First-principles data

We ran r2SCAN+rVV10 on rutile hafnium(IV) oxide in P4_2/mnm and found that its volume is 12.5 Å³/atom. Measurements on HfO2 (P21/c) find a volume of 11.53 Å³/atom (diffraction).

We ran r2SCAN+rVV10 on Y4As2S3 in P-3m1 and found that its density is 4.42 g/cm³, its energy above competing phases is 128 meV/atom and its cohesive energy is 5.67 eV/atom.

We ran DFT (r2SCAN) on a (211)-oriented surface of Ti2MoSi in F-43m and found that its surface energy is 2.03 J/m2.

When Al8SnO14 in C2/m is calculated with DFT (r2SCAN), the volume is 10.1 Å³/atom.

When CaIn2I4 in Pnma is calculated with DFT (r2SCAN), the magnetic moment is 0.00 μB/atom.

When AgCu2VO4 in C2/c is calculated with DFT (r2SCAN), the volume is 12.7 Å³/atom.

When PbBiAl2O5F in P42/m is calculated with hybrid DFT (HSE06), the calculated least direct gap is 3.50 eV.

When Lu3Ti13C8 in R-3m is calculated with DFT (r2SCAN), the formation energy is -0.63 eV/atom.